First-principles data

Calculations on Co3ScB2 (P6/mmm) with r2SCAN yield a volume of 10.0 Å³ per atom. In the lab, it shows a volume of 10.23 Å³/atom (diffraction).

With SG4, we obtain for In2GaBN4 (R3m) a volume of 12.0 Å³ per atom.

Calculations on C10H7F2N3O (P-1) (at 1.5 GPa) with r²SCAN+D3(BJ) yield a volume of 9.1 Å³ per atom. Experimentally, C10H7F2N3O (P-1) at ambient pressure has a volume of 10.66 Å³/atom (294 K, diffraction).

With r2SCAN, we obtain for BiSnCu (R-3m) (at 3 GPa) a volume of 23.4 Å³ per atom.

Calculations on Fe2CoPd3Ni2 (R3m) (at 3 GPa) with MACE-MPA-0 (machine-learned potential) yield a volume of 13.0 Å³ per atom.

Calculations on Hf5ScN4 (C2/m) with PET-OMat-S (machine-learned potential) yield a volume of 14.0 Å³ per atom.

With PBEsol, we obtain for Ni4NbHf2Ge4 (Immm) a volume of 14.2 Å³ per atom.

With r2SCAN, we obtain for AgLa2LiO2S2 (P-4m2) a volume of 18.2 Å³ per atom.

With Stillinger-Weber (force field), we obtain for Hg6S2SeTe3 (P3m1) a volume of 29.6 Å³ per atom.

With r2SCAN, we obtain for BiPd12Mn2Sb (I4/mmm) (spins ferromagnetic) a volume of 15.8 Å³ per atom.

Calculations on MnRh2In (P4/mmm) (+1% biaxial strain in the (001) plane) with optB86b-vdW yield a volume of 15.2 Å³ per atom.

With GFN1-xTB (tight binding), we obtain for hcp Cu (+4.5% biaxial strain in the (0001) plane) a volume of 14.6 Å³ per atom. Experiment gives unstrained Cu (Fm-3m) a volume of 11.81 Å³/atom (diffraction).

With PET-OMat-S (machine-learned potential), we obtain for MnLaBaO4 (I4mm) a volume of 15.0 Å³ per atom.

With r²SCAN+D3(BJ), we obtain for Xe (Fm-3m) a volume of 61.2 Å³ per atom.

With r²SCAN-L, we obtain for Pt5Ta (P-62m) a volume of 15.9 Å³ per atom.

Calculations on Ni4PtCoSi6 (Pmm2) with SevenNet-l3i5 (machine-learned potential) yield a volume of 11.9 Å³ per atom.